Calculated properties

1. NaCoNiAl3Si (P4/nmm): r2SCAN largest atom-resolved magnetic moment 1.20 μB, μ0M 0.00 T, abs((N_↑ − N_↓)/(N_↑ + N_↓)) at EF 0.00 %, energy of the lowest non-ferromagnetic order relative to the ferromagnetic state -4.1 meV per magnetic atom
2. Sr₈Sn₂Se₃S (C2/m, #12): r2SCAN heat of formation -1.59 eV/atom
3. TlTiTaO₅ (thallium titanium tantalum oxide) (Pnma, #62): r2SCAN mass density 7.34 g cm⁻³, decomposition energy (negative if stable) 36 meV/atom, E_coh 6.38 eV/atom
4. Sr₃Ir₈Ge₇Si (Amm2, #38), (001) face: the study of adsorption in BEEF-vdW (on RPBE's structures) σ_BEEF-vdW(ΔE_ads(H)) 0.13 eV, BEEF-vdW uncertainty in the adsorption energy of CO 0.12 eV, σ_BEEF-vdW(ΔE_ads(H) − ΔE_ads(CO)) 0.10 eV
5. Ti₈Sn₁₅TeO₄₈ (Cmm2, #35): HSE06 calculated energy band gap 2.39 eV
6. GeSi₃₈BC₃₉As (P1, #1): r2SCAN mass density 3.36 g cm⁻³, decomposition energy (negative if stable) 40 meV/atom, E_coh 6.34 eV/atom
7. AlGeAsO6 (Pc), (010) surface: band alignment in G0W0 (on r2SCAN's bands) (remark: about 0.6 eV less on a face of like energy) ionization energy (G0W0) 10.19 eV, electron affinity χ of the lowest-energy surface from G_0W_0 5.91 eV
8. Nb₁₅MnC₁₆ (niobium manganese carbide) (Im-3m, #229), isolated Mn impurity: PBEsol dopant solution energy 1.38 eV, enthalpy of solution of the dopant at saturation 1.58 eV, solute misfit volume ΔV -3.7 Å3, vacancy–solute binding energy Eb 0.44 eV
9. Zr-Fe-Ni compound Zr₂Fe₃Ni (P1, #1), (011) face: r2SCAN surface formation energy 2.25 J/m²
10. ZrCoAs (zirconium cobalt arsenide) (Pnma, #62): r2SCAN calculated energy band gap 0.00 eV
11. BaLaHOF₂ (P4mm, #99): r2SCAN+rVV10 mass density 5.20 g cm⁻³, E_coh 5.53 eV/atom
12. ScPt₅Ge (scandium platinum germanide) (P4/mmm, #123), (112) face: r2SCAN work function 5.09 eV
13. Fe3Ga2 (P4/mmm): r2SCAN largest atom-resolved magnetic moment 2.69 μB, μ0M 0.00 T, abs((N_↑ − N_↓)/(N_↑ + N_↓)) at EF 0.00 %, energy of the lowest non-ferromagnetic order relative to the ferromagnetic state -55 meV per magnetic atom
14. Ru3IrGaGe3 (R3), (10-11) surface: r2SCAN surface formation energy 1.71 J/m²
15. PdPtSi2 (Pmn21): r2SCAN V/N 14.9 A^3/atom
16. Hg₂Mo₃I₅Br₃ (P-1, #2): HSE06 calculated energy band gap 2.19 eV
17. BeMoO₄ (beryllium molybdate) (I-4, #82): DD-r2SCANH with spin-orbit coupling calculated energy band gap 7.78 eV
18. KBa₃Sr₄Ir₄Ta₄O₂₄ (P-3m1, #164): r2SCAN (remark: the magnetic order is undecided) magnetic moment 0.03 μB per atom
19. Pd₃B (palladium boride) (C2/m, #12): r2SCAN magnetic moment 0.00 μB per atom
20. LiHf₂ZrS₆ (lithium hafnium zirconium sulfide) (P-31m, #162): r2SCAN magnetic moment 0.00 μB per atom
21. HfTi2TaVC5 (Cm): r2SCAN V/N 10.6 A^3/atom
22. RbMnZnAs₂ (rubidium manganese zinc arsenide) (P4₂/mmc, #131): r2SCAN calculated energy band gap 0.00 eV
23. Li₈Ti₁₂B₃₂Br (R-3m, #166): r2SCAN magnetic moment 0.00 μB per atom
24. Cu15Al16Si4O40 (Cm): r2SCAN+U+rVV10 calculated energy band gap 0.00 eV
25. Rb2VSe3 (C2/m): r2SCAN+rVV10 energy of the lowest non-ferromagnetic order relative to the ferromagnetic state -90.6 meV per magnetic atom
26. Rh₂PtGe₃ (rhodium platinum germanide) (Pnma, #62), (111) face: r2SCAN surface formation energy 1.51 J/m²
27. β-tin monoselenide, (010) face: r2SCAN+rVV10 E_vac − E_VBM 4.42 eV [lab value: SnSe (orthorhombic (GeS-type, Pnma)): ionisation energy = 4.92 eV ((100) face, XPS secondary cut-off)]
28. Na₂Ga(SO₄)F₃ (Pbcn, #60): HSE06 calculated minimum direct band gap 6.97 eV
29. SrAcAlTiO₆ (F-43m, #216), (110) face: r2SCAN E_vac − E_VBM 6.14 eV
30. Na4RuH6 (P4/mnc): r2SCAN+rVV10 magnetic moment 0.00 μB per atom
31. Sm₆WO₁₂ (samarium tungsten oxide) (R-3, #148): HSE06 (remark: 4f levels left out) calculated energy band gap 4.55 eV
32. Ca-Cu-Ga compound Ca₂Cu₂Ga (Immm, #71), (110) face: PBEsol work function 2.65 eV